R-MnO2: theory against experiment

Volume. Calculations give 9.97 Å³/atom with r²SCAN+U, 10.22 Å³/atom with GGA-PBE, 9.73 Å³/atom with r²SCAN+rVV10, 9.778 Å³/atom with GGA-PBEsol, 10.71 Å³/atom with MACE-MPA-0 (machine-learned potential), 10.6 Å³/atom with SevenNet-l3i5 (machine-learned potential), 9.87 Å³/atom with r²SCAN and 9.82 Å³/atom with r²SCAN+U+rVV10. Experiment gives 9.85 Å³/atom (diffraction), 9.87 Å³/atom (diffraction) and 9.96 Å³/atom (diffraction).

Density. Calculations give 4.94 g/cm³ with r²SCAN+rVV10, 4.921 g/cm³ with GGA-PBEsol, 4.88 g/cm³ with r²SCAN, 4.83 g/cm³ with r²SCAN+U, 4.9 g/cm³ with r²SCAN+U+rVV10 and 4.709 g/cm³ with GGA-PBE. Experiment gives 4.84 g/cm³ (ramsdellite, calculated from X-ray cell), 4.83 g/cm³ (ramsdellite, measured specific gravity) and 4.87 g/cm³ (ramsdellite, X-ray density).

Formation energy. Calculations give -1.835 eV/atom with r²SCAN+U+rVV10, -1.681 eV/atom with GGA-PBE, -1.832 eV/atom with r²SCAN+U, -2.058 eV/atom with r²SCAN+rVV10, -1.998 eV/atom with r²SCAN and -1.776 eV/atom with GGA-PBEsol. In the lab it is -520.1 kJ/mol, or -1.797 eV/atom (formation enthalpy, orthorhombic, 298 K).